Fe<sub>3</sub>GaO<sub>6</sub> (No. 8) was studied in r²SCAN+U, where its density equals 5.03 g/cm^3 and its decomposition energy (negative if stable) equals 35 meV/atom.
Within r²SCAN+U, Ni<sub>2</sub>FeCrO<sub>5</sub> (No. 12) is found to have a shear modulus of 78 GPa and a Young's modulus of elasticity of 205 GPa.
Cs<sub>2</sub>Ag<sub>3</sub>HfF<sub>12</sub> (No. 5) was studied in r2SCAN, where its maximum atomic magnetic moment μ<sub>max</sub> equals 0.50 μB, its μ_0M_s equals 0.00 T and its min(E<sub>non</sub>-FM) − E<sub>FM</sub> equals -59 meV per magnetic atom.
Fe<sub>2</sub>MoO<sub>6</sub> (No. 6) was studied in r²SCAN+U, where its density equals 4.08 g/cm^3.
NiCoO<sub>3</sub> (No. 146) was studied in r²SCANh, where its formation energy from the elements equals -1.26 eV/atom.
YFe<sub>2</sub>Al<sub>2</sub>C(102) (No. 123) (spin-restricted) was studied in PBEsol, where its surface energy per unit area equals 1.97 J/m2.
Within r2SCAN, fcc Au(110) is found to have a work function of 5.01 eV. Experiment gives it a work function of 5.37 eV (fcc, (110) face).
Within r²SCAN+rVV10, K<sub>3</sub>BSe<sub>3</sub> (No. 11) is found to have a bulk modulus B<sub>0</sub> of 16 GPa.
RbPaS3 (R-3) was studied in HSEsol, where its theoretical band gap E<sub>g</sub> equals 2.92 eV.
Within r2SCAN, V3Tc2C3 (I4/mmm) is found to have a formation energy from the elements of -0.49 eV/atom.
InWO<sub>3</sub> (No. 12) was studied in r2SCAN, where its V/N equals 14.2 A^3/atom.
Within r2SCAN, Ga<sub>6</sub>Se (No. 2) (spin-restricted) is found to have a V/N of 20.4 A^3/atom.